First-principles data

ZnMg3Te4 in P-43m by evGW0 from r²SCAN => evGW0 direct band gap 3.59 eV
Sr2ScGaO5 in Ima2 by evGW0 from r²SCAN => evGW0 direct band gap 5.45 eV
Mg2Ge3O8 in C2/m by evGW0 from r²SCAN => evGW0 direct band gap 6.86 eV
Ga2SiS in I-42d by evGW0 from r²SCAN => evGW0 direct band gap 2.46 eV
KZn2BO3Br2 in R32 by evGW0 from r²SCAN => evGW0 direct band gap 7.50 eV; vs observed: optical gap 5.93 eV (UV absorption)
Zn3BeSe4 in I-42m by evGW0 from r²SCAN => evGW0 direct band gap 3.55 eV
Al3ScN4 in Cm by evGW0 from r²SCAN => evGW0 direct band gap 5.77 eV
Sr2YTaO6 in P21/c by evGW0 from r²SCAN => evGW0 direct band gap 6.48 eV; vs observed: optical gap 4.7 eV (at room temperature, from the onset of optical absorption)
InCdSbTe in R3m by evGW0 from r²SCAN => evGW0 direct band gap 0.85 eV
AlZnAsS in R3m by evGW0 from r²SCAN => evGW0 direct band gap 2.80 eV
Al2Zn3S6 in R3 by evGW0 from r²SCAN => evGW0 direct band gap 4.48 eV
zinc-blende gallium monoarsenide by evGW0 from r²SCAN => evGW0 direct band gap 1.56 eV; vs observed: band gap 1.43 eV (bulk)